Simulation summary

Formula & Space group & System & Theory & Remark & Electron work function [eV] & observed \\
\hline
rhombohedral CdMnSSe(11-20) & R3m, rhombohedral & film 7.6 angstroms in thickness & GGA-PBE & not the ground state & 4.42 & - \\
hexagonal HfSe(11-20) & P-6m2, hexagonal & film 8.7 angstroms in thickness & GGA-PBEsol & - & 3.60 & - \\
orthorhombic Ni2InSb(010) & Pmn2_1, orthorhombic & film 12.2 angstroms in thickness & GGA-PBEsol & - & 4.15 & - \\
hexagonal LaY(10-10) & P6_3/mmc, hexagonal & film 12.7 angstroms in thickness & r²SCAN & - & 3.17 & - \\
hexagonal HfMoP(10-10) & P-62m, hexagonal & film 6.0 angstroms in thickness & GGA-PBE & - & 4.00 & - \\
Sn4S5TeSe2 & - & sheet & GGA-PBE & doubtful & 5.36 & - \\
cubic Ni3Ga(111) & Pm-3m, cubic & film 4.1 angstroms in thickness & GGA-PBE & - & 4.89 & - \\
monoclinic TiPdSi2(010) & P2_1/m, monoclinic & film 5.3 angstroms in thickness & PW91 & - & 4.36 & - \\
graphite (C) & P63/mmc & sheet, 1 layer & GGA-PBEsol & doubtful & 4.34 & C (graphene, P63/mmc): work function = 4.6 eV (monolayer) \\
monoclinic MoRuGe2(100) & P2_1, monoclinic & film 9.8 angstroms in thickness & GGA-PBEsol & - & 4.63 & - \\
orthorhombic TaMo5(010) & Cmmm, orthorhombic & film 13.5 angstroms in thickness & PW91 & - & 4.21 & - \\
hexagonal MoPb2(0001) & P6_222, hexagonal & film 12.6 angstroms in thickness & GGA-PBEsol & doubtful: the cell's symmetry or starting geometry may have kept it from a lower structure & 4.18 & - \\